trigonal Ni5AuCu2In4 in P3m1, trigonal, Zn_Cu center (next to 3 Au, 5 In and 6 Ni), 1-in-6 replacement / r2SCAN meta-GGA / substitution energy E_sub: -0.19 eV
Ca3Ag2Zn in P4/mmm / DFT-LDA / theoretical band gap: 0.00 eV
tetragonal ZrNiCuSi2 in I-4m2, tetragonal / SCAN+rVV10 / DOS near E_F (about ±0.2 eV): 0.260 states/eV per atom
AgZn4 in C2/m, (001) surface, 11.6 Å film / GGA-PBEsol / DOS near E_F (about ±0.2 eV): 0.253 states/eV per atom
rhombohedral HfZr2MoC4 in R3m, rhombohedral, Ta_Mo center, 1-in-4 replacement / PET-OMat-S (machine-learned potential) / substitution energy E_sub: -1.47 eV
Nb4GaC2P in P-6m2 / r2SCAN meta-GGA / E_f: -0.78 eV/atom
triclinic silicon(IV) oxide in P1, triclinic, Cd_Si center (site 2 of 4), 1-in-8 replacement / PET-OMat-S (machine-learned potential) / substitution energy E_sub: 9.93 eV
Hf3Zr2SSe9 in Cm / PET-OMat-S+D3(BJ) (machine-learned potential) / lowest q = 0 optical phonon frequency ν_opt (minus sign if imaginary): 35.96 cm⁻¹
USiO4 in I41/a / MACE-MPA-0 (machine-learned potential) / compression modulus: 201 GPa; vs measured: USiO4 (I41/amd): bulk modulus = 186 GPa (at room temperature, by x-ray diffraction under pressure, on a powder)
monoclinic AgZnGaTe3 in Cm, monoclinic / r2SCAN meta-GGA / atomic volume: 30.0 Å^3/atom
InCrFBr2 in P4/mmm / r2SCAN meta-GGA / unit-cell parameter a: 5.473 angstrom / unit-cell edge length c: 3.934 angstrom
tetragonal AgZn2AlS4 in I-42m, tetragonal / GGA-PBEsol / static dielectric constant ε_0: 8.9
triclinic BaAg2SnSe3Te in P1, triclinic, Cd_Ag center (site 1 of 2), 1-in-8 replacement / HSE06 hybrid DFT / theoretical largest energy gap near the Fermi level: 0.698 eV / theoretical E_gap (HOMO-LUMO): 0.000 eV
rhombohedral CuInSn in R-3m, rhombohedral, neutral H_i center, 24-atom cell, chemical potentials of the pure elements / r2SCAN+rVV10+SOC (remark: doubtful: it includes the strain energy of another functional's geometry) / formation enthalpy: 0.84 eV
MnBiNbO5 in P1, Sb substituting for Bi, 1 in 4 / GGA-PBEsol / cell spin magnetic moment: 0.000 μ_B / highest spin moment of any atom: 4.115 μ_B
(001)-oriented orthorhombic plumbic oxide surface in Pnma, orthorhombic, slab thickness = 5.6 Å / DFT-LDA / electron affinity χ: 7.40 eV
cubic Ti3InN in Pm-3m, cubic, P_N center, 1-in-8 replacement / r2SCAN meta-GGA / unit-cell parameter a: 4.231 angstrom / average of the 6 shortest interatomic distances from the doping site: 2.279 angstrom / relative change in mean atomic volume: 3.612 %
Ti5Nb in Amm2, (010) surface, 9.8 Å film / HSE06 hybrid DFT / electron work function: 3.34 eV
tetragonal MgMnAu14 in P4/mmm, tetragonal, neutral Vac_Au center (site 2 of 5), 32-atom cell, chemical potentials of the pure elements / PET-OMat-S (machine-learned potential) / formation enthalpy: 0.24 eV
Sc2SiS, (11-20) film, about 7 Å thick ({110} on the underlying cubic axes), with Y for the outermost Sc / HSE06 hybrid DFT (remark: doubtful) / DOS near E_F (about ±0.2 eV): 0.289 states/eV per atom
tetragonal Zr5TiZn4 in P4/mmm, tetragonal, neutral Vac_Ti center, 40-site supercell / r2SCAN+SOC / DOS near E_F (about ±0.4 eV): 0.783 states/eV per atom
(100)-oriented tetragonal Pb4SnS5 surface in I4/m, tetragonal, slab thickness = 9.3 Å / HSE06 hybrid DFT (remark: doubtful: the cells may differ in a second way, such as a distortion that only some of them made, so their differences needn't come from the stated change) / ionisation energy: 4.82 eV
(110)-oriented tetragonal Mg2CdN2 surface in I4/mmm, tetragonal, slab thickness = 6.6 Å / HSE06 hybrid DFT / theoretical direct gap E_g,dir: 1.569 eV
TiVN in P3m1 / optB88-vdW (remark: doubtful: it includes the strain energy of another functional's geometry) / E_f: -1.37 eV/atom